Relaxed structures from a DFT study of As on O's site in BaTiO3 (P4mm)

They can include metastable forms and reference structures, such as a clean host or a free molecule. Learned potentials proposed many of the starting structures, and made any amorphous part.

A periodic cell (1 As, 12 Ba, 35 O and 12 Ti atoms, charge +7), relaxed in DD-RSH-CAM with forces of up to 0.13 eV/Å left:
60
Lattice="-3.972 -7.944 -4.1134 3.972 -7.944 4.1134 -7.944 3.972 4.1134" pbc="T T T"
O -3.88 -6.499 -2.237
Ti -6.061 -5.848 -2.013
O -1.955 -6 -0.181
Ba -3.908 -4.054 -0.193
Ba -3.971 -8.049 -0.12
O -5.815 -6.016 -0.096
Ba -7.892 -4.011 -0.063
O -2.011 -2.22 -0.067
Ba -0.133 -0.5 -0.076
Ba -3.95 -11.829 -0.034
O -5.903 -2.019 0.044
O -1.455 -13.771 0.183
O -2.167 -9.824 0.343
O -6.036 -10.14 0.444
Ti -10.016 -6.027 1.673
O -7.744 -5.946 1.763
Ti -5.947 -5.907 1.757
Ti -5.873 -2.138 1.789
Ti -2.105 -2.098 1.764
O 0.105 -2.087 1.925
O -9.857 -7.855 2.02
O -5.808 -7.83 2.049
O -5.926 -3.989 1.986
O -3.973 -2.133 1.993
O -7.941 -2.007 2.002
O -2.022 -0.317 2.006
O -5.908 -0.11 2.028
O -1.934 -12.04 2.122
O 0.059 -9.828 2.087
Ti -2.052 -9.719 2.088
Ti -5.824 -9.63 2.089
O -3.875 -5.91 2.059
O -1.908 -4.056 2.089
O -1.965 -7.883 2.186
O 0.207 -5.925 2.202
O -9.727 -4.188 2.152
Ti -9.734 -2.366 2.194
O -3.992 -9.927 2.285
Ti -2.107 -5.913 2.251
O -7.771 -9.584 2.642
Ba -8.135 -7.111 3.893
O -6.122 -10.605 3.975
Ba -4.006 -3.971 4.041
Ba -3.88 -0.104 4.009
O -5.921 1.955 3.96
Ba -4.074 -7.899 4.148
Ba 0.045 -7.92 4.078
Ba -7.936 -0.194 4.113
O -1.99 -5.936 4.186
Ba -7.858 -3.828 4.2
O -5.923 -5.844 4.285
As -7.59 -9.747 4.424
O -5.805 -1.983 4.373
O -6.595 -8.582 5.265
Ti -2.033 -6.321 6.083
O 0.051 -5.967 6.093
Ti -6.043 -5.701 6.056
Ti -5.957 -1.853 6.131
O -3.882 -6.085 6.155
O -5.839 -3.935 6.274

A periodic cell (1 As, 12 Ba, 35 O and 12 Ti atoms, charge +6, net moment 1 μB), relaxed in DD-RSH-CAM with forces of up to 0.14 eV/Å left:
60
Lattice="-3.972 -7.944 -4.1134 3.972 -7.944 4.1134 -7.944 3.972 4.1134" pbc="T T T"
O -3.925 -6.336 -2.29
Ti -6.115 -5.893 -2.265
Ba -0.265 -11.123 -0.275
Ba -3.928 -4.063 -0.205
Ba -3.99 -8.015 -0.133
Ba -7.839 -4.059 -0.105
Ba -0.164 -0.28 -0.123
O -1.907 -6.058 -0.008
O -5.831 -6.014 -0.039
O -1.994 -2.171 -0.035
O -5.931 -2.063 0.053
O -2.174 -9.817 0.279
O -6.048 -10.085 0.35
Ti -10.06 -5.974 1.666
Ti -5.944 -5.916 1.745
O -7.79 -5.922 1.785
Ti -5.827 -2.152 1.809
Ti -2.063 -2.038 1.768
O 0.047 -2.023 1.927
O -1.941 -12.065 2.028
Ti -2.061 -9.774 2.039
Ti -5.858 -9.649 2.033
O -9.922 -7.847 2.005
O -3.874 -5.963 2.031
O -5.874 -4.009 2.004
O -3.952 -2.102 2.003
O -2.035 -0.223 1.994
O -5.92 -0.11 2.024
O 0.048 -9.926 2.064
O -5.874 -7.874 2.087
O 0.106 -5.952 2.081
Ti -2.08 -5.916 2.141
Ti 1.921 -5.852 2.062
O -9.781 -4.143 2.144
O -1.936 -4.057 2.065
O -4.012 -9.968 2.197
O -1.976 -7.953 2.181
O -7.815 -2.089 2.173
Ti -9.563 -2.348 2.361
O -7.792 -9.835 2.61
Ba 0.014 -7.955 4.023
Ba -4 -3.997 4.042
Ba -0.011 -3.902 4.042
Ba -3.922 -0.077 4.012
O -5.981 2.01 3.982
O -5.849 -10.368 4.099
Ba -4.002 -7.923 4.102
Ba -7.917 -0.112 4.107
O -1.992 -5.953 4.173
O 1.925 -5.969 4.166
Ba -7.785 -3.917 4.243
O -5.93 -5.939 4.264
O -5.784 -2.005 4.403
As -7.19 -9.468 4.622
O -6.174 -8.504 5.763
Ti -2.023 -6.311 6.047
Ti -6.01 -5.807 6.042
O -0.063 -5.952 6.144
O -3.901 -6.055 6.152
O -5.903 -4.022 6.217

A periodic cell (1 As, 12 Ba, 35 O and 12 Ti atoms, charge +7), relaxed in r2SCAN:
60
Lattice="-3.972 -7.944 -4.1134 3.972 -7.944 4.1134 -7.944 3.972 4.1134" pbc="T T T"
O -3.9 -6.459 -2.204
Ti -6.049 -5.897 -1.987
Ba -3.965 -8.009 -0.068
O -5.843 -6.002 -0.057
O -1.955 -5.973 -0.087
Ba -3.912 -4.029 -0.143
Ba -0.155 -0.494 -0.094
Ba -3.924 -11.872 -0.036
Ba 0.008 -4.105 0.015
Ba -7.868 -4.008 -0.037
O -2.022 -2.198 -0.005
O -1.472 -13.784 0.148
O -5.903 -2.008 0.065
O -6.001 -10.081 0.264
O -2.14 -9.809 0.253
Ti -10.016 -5.981 1.733
O -7.801 -5.912 1.814
Ti -5.937 -5.892 1.864
Ti -5.864 -2.104 1.867
Ti -2.065 -2.047 1.872
Ti -5.83 -9.681 2.006
O -9.889 -7.882 2.003
O -3.896 -5.935 2.049
O -5.921 -3.983 2.036
O -7.927 -1.966 2.042
O 0.066 -2.046 1.994
O -2.037 -0.185 2.016
O -1.912 -12.014 2.096
O 0.063 -9.889 2.065
Ti -2.018 -9.803 2.06
O -5.858 -7.877 2.075
O -9.758 -4.126 2.145
O -1.912 -4.052 2.097
O -3.962 -2.097 2.053
O -5.897 -0.092 2.055
O -3.994 -9.997 2.206
O -1.963 -7.927 2.169
O 0.159 -5.961 2.173
Ti -2.06 -5.928 2.189
Ti -9.736 -2.287 2.235
O -7.791 -9.711 2.551
Ba -8.154 -7.19 3.876
O -6.076 -10.576 3.959
Ba -3.97 -3.984 4.048
Ba -3.907 -0.058 4.043
O -5.934 1.992 3.983
Ba -4.022 -7.955 4.11
Ba 0.054 -7.958 4.072
O -5.922 -5.878 4.161
O -1.978 -5.935 4.185
Ba -7.873 -3.876 4.177
O -5.828 -1.993 4.295
As -7.571 -9.756 4.421
O -6.527 -8.561 5.314
Ti -6.006 -5.773 5.995
Ti -2.015 -6.284 6.077
O -3.944 -6.113 6.137
O 0.02 -5.942 6.107
Ti -5.958 -1.883 6.096
O -5.856 -3.975 6.211

A periodic cell (12 Ba, 36 O and 12 Ti atoms), relaxed in DD-RSH-CAM:
60
Lattice="-3.972 -7.944 -4.1134 3.972 -7.944 4.1134 -7.944 3.972 4.1134" pbc="T T T"
Ti -6.032 -5.904 -2.188
O -1.969 -11.944 -2.018
O -3.926 -9.945 -2.02
O -5.939 -7.986 -2.014
O -1.969 -7.976 -2.015
O -7.9 -5.96 -2.02
O -3.925 -5.976 -2.019
O -1.974 -4.004 -2.017
Ba -4.004 -7.94 -0.059
Ba -7.975 -3.979 -0.057
Ba -4.004 -3.967 -0.058
O -1.983 -13.909 0.129
O -5.956 -9.935 0.126
O -1.983 -9.935 0.129
O -9.93 -5.959 0.124
O -5.957 -5.966 0.125
O -1.986 -5.969 0.136
O -5.955 -1.99 0.126
O -1.984 -1.993 0.13
Ti -6.029 -9.991 1.926
Ti -2.061 -9.877 1.928
Ti -6.032 -6.018 1.922
Ti -10.005 -5.92 1.921
Ti -2.062 -5.901 1.933
Ti -6.025 -2.049 1.924
Ti -10.001 -1.946 1.928
Ti -2.056 -1.931 1.927
O -1.969 -11.959 2.097
O -5.941 -11.883 2.096
O -7.896 -9.93 2.095
O -3.927 -9.933 2.096
O 0.048 -9.947 2.096
O -1.968 -7.987 2.1
O 2.005 -7.974 2.097
O -5.942 -7.91 2.098
O -7.897 -5.959 2.093
O -3.927 -5.962 2.097
O 0.05 -5.974 2.095
O -1.97 -4.012 2.101
O -5.941 -3.938 2.1
O -7.895 -1.992 2.096
O -3.925 -1.988 2.095
O -5.941 0.037 2.095
Ba -4.007 -7.954 4.058
Ba -7.977 -7.932 4.055
Ba -0.024 -7.938 4.056
Ba -7.977 -3.965 4.057
Ba -4.003 -3.975 4.058
Ba -0.028 -3.963 4.055
Ba -7.982 0.008 4.056
Ba -4.006 -0.005 4.058
O -5.957 -9.932 4.245
O -5.954 -5.958 4.242
O -1.983 -5.963 4.236
O -5.958 -1.984 4.242
Ti -2.06 -6.02 6.034
Ti -6.034 -5.919 6.038
Ti -6.032 -1.948 6.039
O -3.925 -5.959 6.205
Ba -4.004 -3.963 8.169
